Computed values

## B2As (C2/m, monoclinic)
DFT-HSE06 results
calculated smallest direct gap: 2.36 eV

## K3MnCrO8 (R3m, rhombohedral)
DFT-HSE06 results
calculated smallest direct gap: 2.05 eV

## SrCrN2 (I-42d)
DFT-HSE06 results
calculated smallest direct gap: 0.14 eV

## Sr5GeP2 (P212121, orthorhombic)
DFT-r2SCAN results
calculated smallest direct gap: 0.28 eV

## Co2Zr2TaN5 (Pc, monoclinic)
DFT-r2SCAN results
calculated smallest direct gap: 0.18 eV

## HgAs2S4 (C2, monoclinic)
r2SCANh results
calculated smallest direct gap: 2.72 eV
calculated band gap with SOC: 2.59 eV
D_calc: 4.32 g/cm^3
signed distance to the hull of all other phases (positive above): 33 meV/atom

## NaNiO2 (Pna21)
DFT-HSE06 results
calculated smallest direct gap: 3.37 eV
D_calc: 3.61 g/cm^3
experiment: NaNiO2 (monoclinic low-temperature form, C2/m): density = 4.72 g/cm³

## Ba2CaC6O6N6 (R-3, rhombohedral)
DFT-HSE06 results
calculated smallest direct gap: 6.06 eV

## HgTeS3 (R3c, rhombohedral)
DFT-HSE06 results
calculated smallest direct gap: 2.30 eV
calculated band gap with SOC: 2.25 eV

## ZnBe2Se3 (C2, monoclinic)
r2SCAN+rVV10 results
calculated smallest direct gap: 3.24 eV

## Zr2SnO5 (P21/c, monoclinic)
r2SCAN+rVV10 results
calculated smallest direct gap: 2.60 eV

## CsKP2 (P212121)
DFT-HSE06 results
calculated smallest direct gap: 1.68 eV
calculated band gap with SOC: 1.45 eV

## Mn7OF18 (P-1, triclinic)
r2SCAN+U+rVV10 results
calculated smallest direct gap: 1.34 eV

## CuZnGaS3 (C222)
DFT-HSE06 results
calculated smallest direct gap: 2.17 eV
calculated band gap with SOC: 2.17 eV

## Zn3TeO6 (C2/c, monoclinic)
DFT-r2SCAN results
calculated smallest direct gap: 2.08 eV

## Y2O3 (I-42d)
DFT-r2SCAN results
calculated smallest direct gap: 3.70 eV
experiment: Y2O3 (bixbyite, Ia-3): band gap = 5.5 eV

## Mg3O2(SeO3) (R-3m)
r2SCAN+rVV10 results
calculated smallest direct gap: 3.15 eV

## Sc4C3 (R-3m, rhombohedral)
DFT-HSE06 results
calculated smallest direct gap: 0.71 eV

## RhSF (P63mc)
DFT-HSE06 results
calculated smallest direct gap: 3.28 eV

## RaTiF6 (F-43m, cubic)
DFT-PBEsol results
calculated smallest direct gap: 5.08 eV

## MgAl2Se4 (Pnma, orthorhombic)
DFT-HSE06 results
calculated smallest direct gap: 3.15 eV
calculated band gap with SOC: 3.04 eV

## ScAlCO (P63mc, hexagonal)
DFT-HSE06 results
calculated smallest direct gap: 3.45 eV

## CaO
DFT-HSE06 results
calculated smallest direct gap: 5.73 eV
experiment: smallest direct gap = 6.88 eV (NaCl structure, 2 K, at X)

## Cs3Au3Bi2 (C2/c)
DFT-HSE06 results
calculated smallest direct gap: 1.72 eV
calculated band gap with SOC: 1.50 eV

## Sr2MgIn2N4 (C2/m, monoclinic)
DFT-r2SCAN results
calculated smallest direct gap: 0.66 eV

## ZrTa2O7 (Cm)
r2SCAN+rVV10 results
calculated smallest direct gap: 3.63 eV

## xenotime YPO4
DFT-HSE06 results
calculated smallest direct gap: 8.10 eV
experiment: optical gap = 8.55 eV (powder, 7 K, exciton peak in VUV luminescence excitation spectrum)

## Ge2SeS (P21/m)
DFT-HSE06 results
calculated smallest direct gap: 1.57 eV
experiment: Ge2SeS (alloy, Pnma): smallest direct gap = 1.38 eV (polarised absorption and photoreflectance)

## Mn11As4Te5 (Cmme, orthorhombic)
DFT-HSE06 results
calculated smallest direct gap: 1.55 eV

## Be2GaAl5Si2N10 (P21, monoclinic)
DFT-r2SCAN results
calculated smallest direct gap: 5.04 eV

## Cs3AgO (P63/mmc)
DFT-HSE06 results
calculated smallest direct gap: 2.24 eV

## Cr4SeS5 (C2)
DFT-HSE06 results
calculated smallest direct gap: 1.40 eV
D_calc: 4.24 g/cm^3
signed distance to the hull of all other phases (positive above): 17 meV/atom